Calculated properties

| Formula | Symmetry | Case | Functional | Mean atomic volume [Å3/atom] | measured |
|---|---|---|---|---|---|
| ZnPbHg6Se8 | Pm | - | PET-OMat-S (machine-learned potential) | 30.9 | - |
| TiNiCu₄Al₂ | Pmmm | under biaxial strain of -1% in the (010) plane | DFT-HSE06 | 12.8 | - |
| HfV₃O₆ | R-3 | under biaxial strain of -1.6% in the (0001) plane | DFT-PBEsol | 11.5 | - |
| RhCu₄Al₇ | Cmm2 | external pressure of 16 GPa | DFT (LDA) | 12.4 | - |
| rammelsbergite (nickel diarsenide) | Pnnm | under biaxial strain of +2.25% in the (001) plane | DFT-PBEsol | 16.4 | unstrained NiAs2 (Pnnm): volume = 16.29 Å³/atom (diffraction) |
| Hf₃Zr₂TiAg₆ | Cmm2 | - | DFT-HSE06 | 19.3 | - |
| ordered PbSe₀.₆Te₀.₄ | C2/m | external pressure of 1.5 GPa | DFT-r2SCAN | 30.6 | - |
| SnGa₄S₇ | Pc | - | DFT-PBEsol | 23.1 | volume = 22.91 Å³/atom (293 K, diffraction) |
| Zr5BSn3 | P63/mcm | - | DFT-PBEsol | 19.9 | - |
| AgF2H | R-3m | at 8 GPa | PET-OMat-S (machine-learned potential) | 10.9 | - |
| barium hexaboride (BaB₆) | Pm-3m | - | DFT-r2SCAN | 11.1 | volume = 11.11 Å³/atom (diffraction) |
| LaZrAgN | Cmcm | - | PET-MAD-S 1.6 (machine-learned potential) | 19.8 | - |
| GaSc₃N₃As | P3m1 | - | DFT-r2SCAN | 16.2 | - |
| ordered Ta₀.₇₅Nb₀.₂₅Ru | I4/mmm | - | DFT-r2SCAN | 15.9 | - |
| C₆H₁₁NO₅ | P1 | - | rVV10 | 8.1 | volume = 8.15 Å³/atom (150 K, diffraction) |
| MgCuS2 | P3m1 | - | DFT-PBEsol | 19.6 | - |
| Lu₂RhCuGe₄ | Amm2 | under uniaxial strain of -1% in the [010] direction | DFT-r2SCAN | 18.1 | - |
| PbMgSn2Se4 | Cmmm | - | TM | 25.4 | - |
| Mn₃CoAl₄ | P4/mmm | - | DFT-PBEsol | 12.3 | - |
| C2H4N2S2 | P21/c | - | vdW-DF2 | 13.3 | - |
| Ta₇In | Cmmm | external pressure of 3 GPa | GAM | 18.4 | - |
| CuWS₄ | P2/c | external pressure of 4 GPa | r²SCAN+SOC | 17.4 | - |
| C₁₂H₁₆Cl₂AuN₄O₂ | P-1 | under biaxial strain of -1.6% in the (001) plane | HSE06+D3(BJ) | 9.9 | - |
| CsBe₄As₃ | P4/mmm | - | DFT-HSE06 | 18.7 | - |